Crystal, Space group, Functional, Result, measured
Y2Cu2In, P4/mbm, r2SCAN meta-GGA, bulk modulus 77 GPa, -
NaBiO2, C2/c, HSE06 hybrid DFT, volume 16 Å³ per atom, volume 15.60 Å³/atom (diffraction)
NaAg4As2, R-3m, r2SCAN meta-GGA, net moment 0.0 μB per atom, -
sulfur(II) bromide, P-1, r2SCAN+D4, energy of formation 0.0 eV per atom, -
FrFeSn2O6, P-1, r2SCAN+U, lead of parallel spins over the best other order -6 meV per magnetic atom, -
BiTh3Se4Cl, Pm, HSEsol, net moment 0.0 μB per atom, -
rhombohedral Bi2Te3, R-3m, rev-vdW-DF2, volume 35 Å³ per atom, volume 33.87 Å³/atom (diffraction)
PbHgO2, R-3m, r2SCAN meta-GGA, net moment 0.0 μB per atom, -